Computed values

compound; space group; case; lab value; theory; remark; result
hafnium orthosilicate; Cmmm, #65; (100) plane strained biaxially by +1.2%; -; PBE; -; "longest Si bond length in the first coordination shell 1.916 angstrom; out-of-plane strain normal to (100) -0.652 %"
ordered W0.5Mo0.5SSe; R3m, #160; P = 3 GPa; W0.5Mo0.5SSe (alloy, P63/mmc): optical gap 1.74 eV (nanostructure, UV-Vis absorbance); r2SCAN; -; computed direct band gap 1.673 eV
titanium tantalum oxide (TiTaO4); Cmmm, #65; (100) plane strained biaxially by +1%; -; SevenNet-0 (machine-learned potential); -; "strain-induced change in total energy 2.911 meV atom⁻¹; avg. in-plane stress (+ = tension) 3.983 GPa"
niobium ruthenium boride (NbRuB); P-62m, #189; under uniaxial strain of -1.5% in the [11-20] direction; -; PBE; -; mean ε_trans 0.511 %
RhCu; Pm-3m; -; -; PBE; without LO-TO splitting; highest-frequency Γ mode without LO–TO splitting 230 1/cm
intermetallic TaCo; Pm-3m, #221; -; -; PBEsol; not the ground state; total magnetic moment per atom 0.8 μ_B/atom
WZ indium(III) phosphide; -; biaxially strained by +2% in the (0001) plane, cell otherwise fixed; InP (P63mc): band gap 1.42 eV (nanostructure, 300 K, photoluminescence); HSE03; -; computed E_g 1.2 eV
ordered AlTe0.5Se0.5; R3m, #160; -; -; PBE+D4; -; bulk modulus K 29 GPa
intermetallic Ti2Mo3Ni; Cm, #8; P = 3 GPa; -; PBE; -; computed E_g 0.0 eV
titanium niobium silicide (TiNbSi4); F222, #22; under uniaxial strain of -1.5% in the [001] direction; -; SevenNet-l3i5 (machine-learned potential); -; volume 14 Å³/atom
gold gallium selenide (AuGaSe2); P-6m2, #187; -; -; r2SCAN; doubtful: it includes the strain energy of another functional's geometry; ΔH_f 0.0 eV per atom
Y3CCl5; P-62m, #189; -; -; PBEsol; -; ΔH_f -1.2 eV per atom
Ba3Al2Si2; Immm; -3% biaxial strain in the (100) plane; unstrained Ba3Al2Si2 (Immm): volume 29.86 Å³/atom (diffraction); r2SCAN; -; volume 30 Å³/atom
manganese bismuth selenide (MnBi2Se4); R-3m, #166; -; -; rev-vdW-DF2; -; volume 26 Å³/atom
tin(IV) selenide; -; two-dimensional (2D) nanosheet, constrained to the SnS2 lattice; -; LDA; -; computed direct band gap 0.983 eV
yttrium lutetium tantalum oxide (YLuTa2O8); P2, #3; (010) plane strained biaxially by +2.4%; -; HSE06@PBE; -; computed E_g 5.9 eV